Calculated properties

MgVO₃ [R3c, #161]
functional: r²SCAN
average volume per atom: 10 A^3/atom
experiment: MgVO3 (Cmmm): volume 13.88 Å³/atom (diffraction)